Calculated properties

With revPBE+D3, we obtain for A15 trimolybdenum silicide (Pm-3n) a volume of 14.1 Å3/atom. In the lab, it shows a volume of 14.61 Å³/atom (diffraction).
Calculations on HgCl2 (mercuric chloride) (Pnma) with HSE06 yield a calculated electronic band gap of 4.46 eV. Measurements on it find a band gap of 4.4 eV.